Simulation summary

| formula | symmetry | theory | volume [A^3/atom] | measured |
|---|---|---|---|---|
| TiZrNbN3 | Fmm2 | GGA-PBEsol | 11 | - |
| ordered Sn0.5Si0.5O2 | Cmmm | LDA | 10 | - |
| Pb2Ge2Se2STe3 | Cm | LDA | 26 | - |
| CuPt-ordered Ga0.5Al0.5As | R3m | PET-OMAD-S (machine-learned potential) | 23 | - |
| MnFe2Co | P4mm | MEAM (force field) | 12 | - |
| CaF2-type NiSi2 | - | PET-MAD-S 1.6 (machine-learned potential) | 13 | volume = 13.17 Å³/atom (diffraction) |
| WMoSi4 | C2/m | r²SCAN | 13 | - |
| ZrSnS4 | P2/m | r2SCAN+rVV10 | 23 | - |
| NbSTe | R3m | PBE+D3(BJ) | 22 | - |
| Ge9SnSi2 | Cm | LDA | 23 | - |
| Mo3CrN4 | P-6m2 | MACE-MPA-0 (machine-learned potential) | 10 | - |
| WC-type VN | P-6m2 | GGA-PBEsol | 8 | VN (Fm-3m): volume = 8.82 Å³/atom (293 K, diffraction) |
| scheelite-type NaO4I | - | PET-OMat-S (machine-learned potential) | 15 | volume = 14.18 Å³/atom (diffraction) |
| As2S2Se | I41md | r2SCAN+D3(BJ) | 29 | - |
| NbWMo2S8 | Pmm2 | GFN1-xTB (tight binding) | 17 | - |
| NaLiTa2O6 | R3 | GGA-PBEsol | 11 | - |
| wurtzite GaN | P63mc | GGA-PBEsol | 12 | volume = 11.52 Å³/atom (diffraction) |
| Al6AsP5 | Cm | PET-OMat-S (machine-learned potential) | 21 | - |
| wurtzite ZnSe | - | GGA-PBE | 24 | volume = 22.39 Å³/atom (diffraction) |
| Cd2SeTe | P3m1 | GGA-PBE | 33 | - |
| diaboleite (H4Pb2CuO4Cl2) | - | PBE+U | 15 | volume = 14.63 Å³/atom (diffraction) |
| AgCuF4 | P21/c | LDA | 11 | - |
| cubic perovskite CaTiO3 | - | optB88-vdW | 12 | CaTiO3 (Pnma): volume = 11.17 Å³/atom (diffraction) |
| InSb | I-4m2 | GGA-PBE | 37 | InSb (F-43m): volume = 33.85 Å³/atom (diffraction) |